First-principles data

When Al2Ga2P3Sb (R3m) is calculated with PET-MAD-S 1.6 (machine-learned potential), the mean atomic volume is 22 Å³/atom.

We ran HSE on Rb3TaTe4 (I-43m) and found that its mean atomic volume is 44 Å³/atom.

When Chevrel-phase Mo3Te4 ((11-20) in-plane biaxial strain of +1.6%) is calculated with HSE, the mean atomic volume is 26 Å³/atom. In the lab, unstrained Mo3Te4 (R-3) shows a volume of 24.94 Å³/atom (293 K, diffraction).

We ran GGA-PBEsol on CuGdSi (P6_3/mmc) ((10-10) in-plane biaxial strain of -4.5%) and found that its mean atomic volume is 17 Å³/atom.

We ran PET-OMat-S (machine-learned potential) on Mn2Pd9Zr (P4/mmm) (under uniaxial strain of +1.2% in the [100] direction) and found that its mean atomic volume is 16 Å³/atom.

We ran PET-MAD-S 1.6 (machine-learned potential) on La2Pt4InSn3 (P-4m2) and found that its mean atomic volume is 23 Å³/atom.

We ran GGA-PBEsol on Ge7S5Se2 (C2/m) and found that its mean atomic volume is 20 Å³/atom.

We ran r²SCAN on Bi2Cr2Ra (I4/mmm) and found that its mean atomic volume is 30 Å³/atom.

We ran r²SCAN on CNRb (Pmmn) and found that its mean atomic volume is 26 Å³/atom.

When Au5Ca (P6/mmm) is calculated with GGA-PBEsol, the mean atomic volume is 20 Å³/atom.

We ran GGA-PBEsol on Hg2Te3Zn (P-3m1) and found that its mean atomic volume is 26 Å³/atom.

When Co4GeMn2Si (P4/mmm) is calculated with GGA-PBEsol, the mean atomic volume is 11 Å³/atom.

When AuO2Pt (P2/m) is calculated with GGA-PBEsol, the mean atomic volume is 14 Å³/atom.

We ran r²SCAN on SnB2TiO6 (R-3) and found that its mean atomic volume is 11 Å³/atom.

We ran MACE-MPA-0 (machine-learned potential) on CHfNbZn (P2/m) and found that its mean atomic volume is 16 Å³/atom.

When In5MgO8 (F-43m) is calculated with r²SCAN, the mean atomic volume is 14 Å³/atom.

We ran rVV10 on C2H5N7O4 (P2_1/c) (at 0.5 GPa) and found that its mean atomic volume is 9 Å³/atom. When C2H5N7O4 (P21/c) at ambient pressure is measured, the volume is 9.37 Å³/atom (153 K, diffraction).

We ran r²SCAN on Na4O5Te (I4) and found that its mean atomic volume is 13 Å³/atom. Experimentally, Na4O5Te (P-1) has a volume of 11.88 Å³/atom (diffraction).

We ran r²SCAN on Ag3Sn5 (Pmmm) and found that its mean atomic volume is 23 Å³/atom.

When AlCo3Nb2 (P4/mmm) ((110) in-plane biaxial strain of +3%) is calculated with GGA-PBEsol, the mean atomic volume is 13 Å³/atom.

We ran HSE06+D3(BJ) on C2H3N (P2_1/c) (at 6 GPa) and found that its mean atomic volume is 8 Å³/atom. In experiments on C2H3N (P21/c) at ambient pressure, the volume is 11.06 Å³/atom (201 K, diffraction).

We ran HSE06+D3 on Cl2FLa (R3m) and found that its mean atomic volume is 24 Å³/atom.

We ran r²SCAN on Ag2Ba2SSe4Zr (Cm) and found that its mean atomic volume is 26 Å³/atom.

We ran PET-OMat-S (machine-learned potential) on V4W (R-3m) and found that its mean atomic volume is 14 Å³/atom.